First-principles data

| crystal | space group | system | functional | remark | result | measured |
|---|---|---|---|---|---|---|
| Si2GeO6 | C2, No. 5 | - | PBEsol | - | length of lattice vector a 8.657 Å; lattice parameter b 4.922 Å; c-axis length 5.522 Å; theoretical density 3.174 g/cm^3; mean distance to the closest neighbouring atom 1.650 Å; cell angle beta (conventional cell) 90.65 degrees | - |
| strontium vanadium platinum oxide (Sr8VPt3O16) | I-4, No. 82 | - | PBE+U | - | length of lattice vector a 5.553 Å; c-axis length 25.98 Å | - |
| samarium cobalt oxide (Sm2CoO4) | Cmce, No. 64 | - | PBE+U | - | length of lattice vector a 5.345 Å; lattice parameter b 12.05 Å; c-axis length 5.724 Å | - |
| copper indium chloride (CuInCl4) | P2/m, No. 10 | - | PBE+D3(BJ) | doubtful | length of lattice vector a 5.793 Å | - |
| strontium niobium tin oxide (Sr2NbSnO6) | P4/mmm, No. 123 | 4 GPa | LDA | - | length of lattice vector a 5.647 Å; c-axis length 3.979 Å; theoretical density 6.319 g/cm^3; mean distance to the closest neighbouring atom 2.156 Å; ⟨d_NN⟩ (Nb site, 6-fold coordination) 1.991 Å | - |
| chromium molybdenum nitride (CrMoN2) | P-3m1, No. 164 | biaxially strained by -1.5% in the (11-20) plane | PBE | doubtful | length of lattice vector a 2.771 Å; c-axis length 5.315 Å; theoretical density 8.165 g/cm^3; mean distance to the closest neighbouring atom 2.052 Å; shortest center-to-vertex distance in the Mo coordination polyhedron 2.146 Å; distance from Mo to its farthest first-shell neighbor 2.154 Å | - |
| YSc2In2N5 | R3m | +1% biaxial strain in the (0001) plane | PBEsol | - | length of lattice vector a 3.327 Å; c-axis length 39.19 Å; theoretical density 6.343 g/cm^3; mean distance to the closest neighbouring atom 2.300 Å; shortest center-to-vertex distance in the Sc coordination polyhedron 2.259 Å; distance from Sc to its farthest first-shell neighbor 2.314 Å | - |
| intermetallic Ta2W2Mo | I4mm, No. 107 | biaxially strained by +2% in the (001) plane | PBE | - | length of lattice vector a 3.287 Å; c-axis length 15.93 Å; theoretical density 15.93 g/cm^3; mean distance to the closest neighbouring atom 2.796 Å; shortest center-to-vertex distance in the Ta coordination polyhedron 2.812 Å; distance from Ta to its farthest first-shell neighbor 3.287 Å | - |
| intermetallic Ca2Ag3Ga3 | Pm, No. 6 | biaxially strained by -3% in the (010) plane | PBE | - | length of lattice vector a 5.760 Å; lattice parameter b 4.594 Å; c-axis length 6.892 Å; theoretical density 6.135 g/cm^3; mean distance to the closest neighbouring atom 2.823 Å; shortest center-to-vertex distance in the Ca coordination polyhedron 3.055 Å | - |
| intermetallic ZrTiPb2 | Pmma, No. 51 | - | LDA | - | length of lattice vector a 8.280 Å; lattice parameter b 4.117 Å; c-axis length 5.038 Å; theoretical density 10.71 g/cm^3; mean distance to the closest neighbouring atom 2.920 Å | - |
| intermetallic PtZnAl4 | I422, No. 97 | +1.6% uniaxial strain parallel to [001] | LDA | - | length of lattice vector a 6.097 Å; c-axis length 5.046 Å; theoretical density 6.521 g/cm^3; mean distance to the closest neighbouring atom 2.596 Å; shortest center-to-vertex distance in the Zn coordination polyhedron 2.523 Å; distance from Zn to its farthest first-shell neighbor 2.632 Å | - |
| gallium aluminum nitride (GaAlN2) | P4/mmm, No. 123 | - | PBE | - | length of lattice vector a 2.953 Å; c-axis length 4.180 Å; theoretical density 5.680 g/cm^3; mean distance to the closest neighbouring atom 2.088 Å; shortest center-to-vertex distance in the Ga coordination polyhedron 2.088 Å; distance from Ga to its farthest first-shell neighbor 2.090 Å | - |
| MnSb2F8 | P21/c, No. 14 | - | PBE+U | - | length of lattice vector a 6.125 Å; lattice parameter b 5.577 Å; c-axis length 12.18 Å; cell angle beta (conventional cell) 110.9 degrees | - |
| Mo4Cr2CN5 | P3m1, No. 156 | - | PBEsol | - | length of lattice vector a 2.794 Å; c-axis length 16.41 Å; theoretical density 8.532 g/cm^3; mean distance to the closest neighbouring atom 2.101 Å; shortest center-to-vertex distance in the Cr coordination polyhedron 2.028 Å; distance from Cr to its farthest first-shell neighbor 2.053 Å | - |
| bismuth iron nickel oxide (Bi2FeNiO6) | R3, No. 146 | +2.25% uniaxial strain parallel to [0001] | PBEsol | - | length of lattice vector a 5.428 Å; c-axis length 13.46 Å; theoretical density 9.114 g/cm^3; mean distance to the closest neighbouring atom 2.005 Å; shortest center-to-vertex distance in the Ni coordination polyhedron 1.980 Å; distance from Ni to its farthest first-shell neighbor 2.066 Å | - |
| intermetallic Fe2Co3Pt | Cmmm, No. 65 | biaxially strained by -1.6% in the (100) plane | PBEsol | - | length of lattice vector a 4.148 Å; lattice parameter b 11.97 Å; c-axis length 2.758 Å; theoretical density 11.73 g/cm^3; mean distance to the closest neighbouring atom 2.376 Å; shortest center-to-vertex distance in the Pt coordination polyhedron 2.491 Å | - |
| intermetallic Ti2Ta2Ru5Al | Amm2, No. 38 | +2% uniaxial strain parallel to [001] | r2SCAN | - | length of lattice vector a 3.090 Å; lattice parameter b 4.339 Å; c-axis length 22.25 Å; theoretical density 11.03 g/cm^3; mean distance to the closest neighbouring atom 2.653 Å; shortest center-to-vertex distance in the Ru coordination polyhedron 2.642 Å | - |
| WMoS2Se2 | P3m1, No. 156 | -1% uniaxial strain parallel to [11-20] | PBE+D3(BJ) | - | length of lattice vector a 3.211 Å; c-axis length 24.89 Å; theoretical density 7.546 g/cm^3; mean distance to the closest neighbouring atom 2.454 Å; shortest center-to-vertex distance in the Mo coordination polyhedron 2.400 Å; distance from Mo to its farthest first-shell neighbor 2.526 Å | - |
| magnesium mercury zinc telluride (Mg2HgZn3Te6) | P3m1, No. 156 | - | PBEsol | - | length of lattice vector a 4.425 Å; c-axis length 21.80 Å; theoretical density 5.440 g/cm^3; mean distance to the closest neighbouring atom 2.680 Å | - |
| bismuth antimonide (Bi3Sb) | Pm, No. 6 | - | PBEsol | - | length of lattice vector a 4.648 Å; lattice parameter b 4.468 Å; c-axis length 6.461 Å; theoretical density 9.278 g/cm^3; mean distance to the closest neighbouring atom 3.014 Å; cell angle beta (conventional cell) 93.06 degrees | - |
| YFeO3 | P63/mmc | +4.5% biaxial strain in the (0001) plane | r2SCAN | not the ground state | length of lattice vector a 3.704 Å; c-axis length 10.98 Å; theoretical density 4.904 g/cm^3; mean distance to the closest neighbouring atom 2.011 Å; shortest center-to-vertex distance in the Y coordination polyhedron 2.312 Å; distance from Y to its farthest first-shell neighbor 2.312 Å | unstrained YFeO3 (P63/mmc): a = 3.51, c = 11.759 Å (Rietveld refinement of powder diffraction); unstrained YFeO3 (perovskite, Pnma): density 5.667 g/cm³ (from unit-cell volume) |
| SnGeSe2 | Pmc21 | - | rev-vdW-DF2 | - | length of lattice vector a 4.030 Å; lattice parameter b 4.447 Å; c-axis length 11.30 Å; theoretical density 5.728 g/cm^3; mean distance to the closest neighbouring atom 2.637 Å; shortest center-to-vertex distance in the Se coordination polyhedron 2.553 Å | - |
| barium yttrium niobate | Fm-3m, No. 225 | +0.75% uniaxial strain parallel to [111] | PBE | - | length of lattice vector a 8.513 Å; theoretical density 5.949 g/cm^3; mean distance to the closest neighbouring atom 2.231 Å; shortest center-to-vertex distance in the Y coordination polyhedron 2.248 Å; distance from Y to its farthest first-shell neighbor 2.248 Å; average lateral strain -0.221 % | unstrained Ba2YNbO6 (Fm-3m): a = 8.436 Å, density 6.11 g/cm³ |
| Na5LiF6 | C2/m | -1.5% uniaxial strain along [100] | PBE | - | length of lattice vector a 16.66 Å; lattice parameter b 3.268 Å; c-axis length 5.654 Å; theoretical density 2.694 g/cm^3; mean distance to the closest neighbouring atom 2.249 Å; shortest center-to-vertex distance in the F coordination polyhedron 2.166 Å | - |
| intermetallic CuSn4 | Ccce, No. 68 | biaxially strained by -1.5% in the (010) plane | PBE | - | length of lattice vector a 6.313 Å; lattice parameter b 12.15 Å; c-axis length 6.300 Å; theoretical density 7.402 g/cm^3; mean distance to the closest neighbouring atom 2.786 Å; shortest center-to-vertex distance in the Sn coordination polyhedron 2.786 Å | - |
| GeSi3 | Fmm2, No. 42 | - | PBEsol | - | length of lattice vector a 3.884 Å; lattice parameter b 9.452 Å; c-axis length 9.566 Å; theoretical density 2.967 g/cm^3; mean distance to the closest neighbouring atom 2.365 Å; shortest center-to-vertex distance in the Ge coordination polyhedron 2.387 Å | - |
| LuFe4Al8 | I4/mmm | - | PBE | - | length of lattice vector a 8.653 Å; c-axis length 5.011 Å | a = 8.726, c = 5.044 Å (diffraction) |
| Hf4Zr2C3N3 | Cm | - | PBE | - | length of lattice vector a 16.97 Å; lattice parameter b 3.270 Å; c-axis length 5.664 Å; theoretical density 10.92 g/cm^3; mean distance to the closest neighbouring atom 2.278 Å; cell angle beta (conventional cell) 109.5 degrees | - |
| MnFe2Pt4Ni5 | Pmmm | - | PBEsol | - | length of lattice vector a 3.640 Å; lattice parameter b 3.703 Å; c-axis length 11.07 Å; theoretical density 13.81 g/cm^3; mean distance to the closest neighbouring atom 2.551 Å; shortest center-to-vertex distance in the Mn coordination polyhedron 2.581 Å | - |
| h-boron nitride | - | biaxially strained by -1.2% in the (0001) plane | rVV10 | - | length of lattice vector a 2.489 Å; c-axis length 6.642 Å; theoretical density 2.313 g/cm^3; mean distance to the closest neighbouring atom 1.437 Å; shortest center-to-vertex distance in the B coordination polyhedron 1.437 Å; distance from B to its farthest first-shell neighbor 1.437 Å | unstrained BN (hexagonal (h-BN), P63/mmc): a = 2.504, c = 6.661 Å; unstrained BN (hexagonal, P63/mmc): density 2.27 g/cm³ (ceramic, sintered) |
| MgGaAlO4 | Imma | +2% biaxial strain in the (001) plane | PBE | - | length of lattice vector a 5.949 Å; lattice parameter b 6.031 Å; c-axis length 8.140 Å; theoretical density 4.208 g/cm^3; mean distance to the closest neighbouring atom 1.959 Å; shortest center-to-vertex distance in the Al coordination polyhedron 1.921 Å | - |
| 6H-SiC | P63mc | - | PBEsol | - | length of lattice vector a 3.079 Å; c-axis length 15.11 Å; theoretical density 3.221 g/cm^3; mean distance to the closest neighbouring atom 1.885 Å | a = 3.073, c = 15.07 Å (α, hexagonal), density 3.21 g/cm³ (6H, calculated from cell, X-ray) |